Calculated properties

Q: What does r²SCAN give for Rb incorporated on the Sr sublattice in orthorhombic SrCuO2 (substituted fraction x = 1/8)?
A: The a is 3.662 angstrom, the unit-cell edge length b is 16.24 angstrom, the lattice parameter c is 3.899 angstrom, the average distance from the impurity site to the 7 nearest atoms is 2.787 angstrom and the relative change in volume per atom is 1.704 %.

Task: estimate the HSE result for Cs2TiClBr5 [I4mm, no. 107].
Answer: cell volume per atom 36 Å³ per atom

Q: What does r²SCAN give for Ta incorporated on the Sc sublattice in Mg2ScZn [I4/mmm, no. 139] (substituted fraction x = 1/10)?
A: The D(E) averaged from about 0.4 eV below to about 0.4 eV above EF is 0.446 states/eV per atom.

Q: What does GGA-PBEsol give for the (101) surface of CuSn4 [P4/nbm] (6.4 Å film)?
A: The surface energy per unit area is 0.5 J m⁻².

Task: estimate the GGA-PBEsol result for a neutral Ir antisite on the Mg site (next to 3 Ir and 5 Rh) in Mg4IrRh3 [R-3m, no. 166] (supercell of 32 atoms).
Answer: D(E) averaged from about 0.4 eV below to about 0.4 eV above EF 0.725 states/eV per atom

Task: estimate the SOGGA result for Ra2MgF6 [I4/mmm, no. 139] (remark: doubtful).
Answer: hole effective mass (harmonic mean over directions) 3.158 mₑ

Q: What does HSE give for the (101) surface of Ta5Mo4Pt [P4/mmm] (6.3 Å film)?
A: The calculated bandgap is 0.0 eV.

Q: What does HISS give for a neutral Ir-site vacancy in VIr2Co [P4/mmm, no. 123] (supercell of 32 atoms)?
A: The D(E) averaged from about 0.4 eV below to about 0.4 eV above EF is 0.346 states/eV per atom.

Task: estimate the revTPSS result for spinel Mg2GeO4.
Answer: conduction-band effective mass 0.31 mₑ

Q: What does GW (G0W0 from r2SCAN) give for Cd6SSe4Te [C2, no. 5]?
A: The calculated bandgap is 1.5 eV.

Q: What does HSE give for the (001) facet of Ca2AgN [Cmcm, no. 63] (thickness t = 4.9 Å) (remark: doubtful: it includes the strain energy of another functional's geometry)?
A: The surface energy per unit area is 0.6 J m⁻².

Q: What does TM give for the (11-20) facet of GaAl3P3As [P3m1, no. 156] (thickness t = 3.9 Å)?
A: The electron affinity is 3.7 eV.

Task: estimate the HSE result for TaNO [I41md, no. 109].
Answer: calculated bandgap 2.6 eV
In the lab, TaNO (P21/c) shows a band gap of 2.37 eV (powder, optical).

Task: estimate the HISS result for the (110) surface of CsInBr3 [Fm-3m] (16.1 Å film).
Answer: calculated smallest direct gap 2.219 eV

Task: estimate the GGA-PBEsol result for the (101) facet of TiVZn4 [P4/mmm, no. 123] (thickness t = 10.6 Å).
Answer: D(E) averaged from about 0.2 eV below to about 0.2 eV above EF 0.842 states/eV per atom

Q: What does HSE give for the (101) facet of LaTaO4 [I41/a, no. 88] (thickness t = 14.6 Å)?
A: The calculated bandgap is 5.3 eV.

Q: What does GGA-PBEsol give for the (10-11) facet of In [P63/m, no. 176] (thickness t = 8.2 Å)?
A: The surface energy per unit area is 0.4 J m⁻².
Experiment gives In (I4/mmm) a mean surface energy of 0.63 J/m² (generally measured just below melting point).

Q: What does GGA-PBEsol give for Sc4MoAl3 [I4/mmm, no. 139]?
A: The D(E) averaged from about 0.4 eV below to about 0.4 eV above EF is 0.679 states/eV per atom.

Task: estimate the r²SCAN result for the (010) surface of YTaN2O [Pmc21] (12.2 Å film).
Answer: electron affinity 2.8 eV

Q: What does r²SCAN give for Li incorporated on the Mg sublattice in MgPt2Ga [I4/mmm, no. 139] (substituted fraction x = 1/8)?
A: The D(E) averaged from about 0.4 eV below to about 0.4 eV above EF is 0.219 states/eV per atom.

Q: What does HSE give for the (11-20) facet of IrRh2CoAl4 [R-3m, no. 166] (thickness t = 4.2 Å)?
A: The magnetic moment per atom is 0.2 μ_B/atom.

Q: What does r2SCAN+SOC give for Ti2TaNbN4 [I4/mmm, no. 139]?
A: The D(E) averaged from about 0.2 eV below to about 0.2 eV above EF is 0.453 states/eV per atom.

Task: estimate the HSEsol result for ZnAl2SeTe3 [P1, no. 1].
Answer: cell volume per atom 28 Å³ per atom

Task: estimate the MACE-MPA-0 (machine-learned potential) result for CrPd4Au4 [I4/mmm] (remark: not the ground state).
Answer: wavenumber of the lowest-lying optical phonon at the Brillouin zone centre (negative if imaginary) 73.22 cm-1

Q: What does GGA-PBEsol give for GdCuGa3 [I4mm, no. 107]?
A: The ΔEf is -0.5 eV per atom.

Task: estimate the HISS result for a (101) thin film of W2Cr (slab thickness ca. 12 Å, Miller indices {310} in the underlying cubic lattice, Mo substitution at the outermost W positions).
Answer: D(E) averaged from about 0.2 eV below to about 0.2 eV above EF 0.435 states/eV per atom

Q: What does HSE give for Sc incorporated on the Hf sublattice in Hf2Ni3Cu4 [C2/m, no. 12] (substituted fraction x = 1/8) (remark: doubtful: it includes the strain energy of another functional's geometry)?
A: The ΔE_sub is -0.1 eV.

Q: What does PET-OMat-S (machine-learned potential) give for the (110) facet of TiFe2Ga [Fm-3m, no. 225] (thickness t = 4.1 Å)?
A: The surface energy per unit area is 1.8 J m⁻².

Q: What does r²SCAN give for the (110) facet of Ti2TaBi [P4/mmm, no. 123] (thickness t = 4.9 Å)?
A: The surface energy per unit area is 1.3 J m⁻².

Q: What does MACE-MPA-0+D3(BJ) (machine-learned potential) give for HfSHBr [R3m, no. 160]?
A: The wavenumber of the lowest-lying optical phonon at the Brillouin zone centre (negative if imaginary) is 128.2 cm-1.

Q: What does HSEsol give for Si incorporated on the Ga sublattice in Ta4GaC3 [P63/mmc, no. 194] (25% Si doping)?
A: The D(E) averaged from about 0.4 eV below to about 0.4 eV above EF is 0.265 states/eV per atom.

Q: What does HSE give for the (110) facet of ZrV4Ru5 [P4/mmm, no. 123] (thickness t = 4.2 Å) (remark: doubtful: it includes the strain energy of another functional's geometry)?
A: The surface energy per unit area is 2.5 J m⁻².